Simulation summary

| compound | space group | system | functional | remark | result | measured |
|---|---|---|---|---|---|---|
| monoclinic Sc₃Lu₂O₇ | C2/m, #12 | - | r²SCAN | - | B0 191 GPa | - |
| triclinic SrBa₃C₆ | P1̄, #2 | substitutional N impurity at the C site (NC) | derived from HSE06, and from a hydrogen-like model (on r2SCAN+rVV10's band mass), and from the study of a defect (r2SCAN+rVV10, against HSE06's band edges) | - | ionised-donor formation energy ΔEf at the CB minimum 0.30 eV | - |
| Co2ZnGa4Ge | P-1 | (101) surface, no spin | r2SCAN+rVV10 | - | vacuum work function 4.4 eV | - |
| tetragonal rubidium niobate | P4mm, #99 | - | HSE06 | - | formation enthalpy -2.6 eV per atom | - |
| monoclinic CuCoGe₂ | P2₁, #4 | - | r²SCAN | - | net magnetic moment μ 0.0 μB per atom | - |
| trigonal tungsten sulfoselenide | P31c, #159 | - | optB86b-vdW | - | density 8.13 g/cm3; formation energy ΔEcp relative to the most competing phases 20 meV atom⁻¹ | - |
| monoclinic BeSrBa₂O₄ | C2/c, #15 | - | r2SCAN+rVV10 | - | formation enthalpy -2.9 eV per atom | - |
| trigonal Cu₇Se₄ | P3̄m1, #164 | - | HSE06 | - | computed E_gap 0.0 eV | - |
| tetragonal Zn₂Ru₄Si₃ | P4/mmm, #123 | (001) surface | r²SCAN | on the second side of (001), next to Ru and Zn | r2SCAN H₂(g) dissociative chemisorption barrier 1.33 eV; energy of dissociatively adsorbed H₂ with adjacent fragments, using the r²SCAN functional 0.42 eV; r2SCAN saddle-point energy for H₂ dissociation 1.33 eV | - |
| cubic Ni₃Co₂ | P4₁32, #213 | - | r²SCAN | - | rigidity modulus 87 GPa; Young's modulus E 230 GPa | Co0.4Ni0.6 (alloy, Fm-3m): Young's modulus 199.07 GPa (film, electrodeposited) |
| tetragonal BeCu₂SiTe₄ | I4̄, #82 | - | DD-RSH-CAM with spin-orbit coupling | - | computed E_gap 1.3 eV | - |
| hexagonal PdYSb | P6₃mc, #186 | (0001) surface | r2SCAN+rVV10 | - | surface energy γ 1.5 J m-2 | - |
| tetragonal Pd₂Os₂Hf₃ | I4/mmm, #139 | (001) surface | r²SCAN | - | molecular H₂O adsorption energy (DFT, r2SCAN) -0.44 eV | - |
| tetragonal Cu₄KS₃ | P4/mmm, #123 | (001) surface | the study of adsorption in HSE06+D4 (starting from r2SCAN's structures) | - | energy change on hydrogen adsorption using the HSE06 hybrid functional with Grimme's D4 dispersion 0.08 eV; adsorption energy E_ads of CH₃ calculated using HSE06 with the D4 dispersion correction 1.16 eV; difference in adsorption energies (H minus CH₃) at the HSE06-D4 level -1.08 eV | - |
| rhombohedral PtIrMo₃B₃ | R3m, #160 | - | r²SCAN | - | B0 247 GPa | - |
| monoclinic Bi₂Al₃₁Sb₁₅As₁₆ | C2, #5 | - | HSEsol | - | computed E_gap 0.5 eV | - |
| CsNaBa2Hg2Te2Se2F2 | C2/m | - | r²SCAN | - | density 5.68 g/cm3; formation energy ΔEcp relative to the most competing phases 45 meV atom⁻¹; cohesive energy Ec 3.35 eV per atom | - |
| monoclinic TiLuO₃ | Cc, #9 | - | r²SCAN | - | density 7.42 g/cm3; formation energy ΔEcp relative to the most competing phases 3 meV atom⁻¹; cohesive energy Ec 7.02 eV per atom | - |
| orthorhombic SnPdTh | Pnma, #62 | NM calculation | r²SCAN | - | density 10.65 g/cm3; cohesive energy Ec 5.27 eV per atom; Fermi-level density of states 0.567 per eV per atom | - |
| trigonal WTl₂O₆ | P321, #150 | - | r2SCAN+U | - | rigidity modulus 27 GPa; Young's modulus E 77 GPa | - |
| orthorhombic LGSe | P2₁2₁2₁, #19 | - | r2SCAN+rVV10 | - | density 4.12 g/cm3; cohesive energy Ec 3.51 eV per atom | LiGaSe2 (Pna21): density 4.24 g/cm³ (single crystal, calculated from X-ray cell) |
| Co4Si2BP | P1 | - | r²SCAN | - | average volume per atom 10 Å^3/atom | - |
| tetragonal Zr₂HSe | P4/nmm, #129 | - | r2SCAN+rVV10 | - | density 6.59 g/cm3; formation energy ΔEcp relative to the most competing phases 74 meV atom⁻¹; cohesive energy Ec 5.23 eV per atom; Fermi-level density of states 0.31 per eV per atom | - |
| Cu3AsSe2S2 | C2 | - | r²SCAN | - | formation enthalpy -0.2 eV per atom | - |
| Li3In17N18 | Cm | - | r2SCANh | - | average volume per atom 15 Å^3/atom | - |
| beta-mercury sulfide | - | - | HSEsol | - | formation enthalpy -0.3 eV per atom | formation enthalpy -53.6 kJ/mol (black, cubic) |
| cubic beryllium aluminate | Fd3̄m, #227 | - | GGA-PBEsol | - | density 3.69 g/cm3; formation energy ΔEcp relative to the most competing phases 51 meV atom⁻¹ | BeAl2O4 (Pnma): density 3.7 g/cm³ |
| orthorhombic cobalt aluminide | Imma, #74 | - | r²SCAN | - | B0 157 GPa | CoAl (Pm-3m): bulk modulus 162 GPa |
| monoclinic Cs₁₂O₃Te₂ | P2₁/m, #11 | - | r2SCAN+rVV10 | - | net magnetic moment μ 0.0 μB per atom | - |
| tetragonal Hf₆BiCeSi₈O₃₂ | I4̄, #82 | - | r²SCAN | - | B0 213 GPa | - |
| Cu19As2 | P-3 | (0001) surface | r²SCAN | - | vacuum work function 4.7 eV | - |
| Ca2Al6O11 | P42/mnm | (100) surface | r²SCAN | - | ionization energy 4.2 eV | - |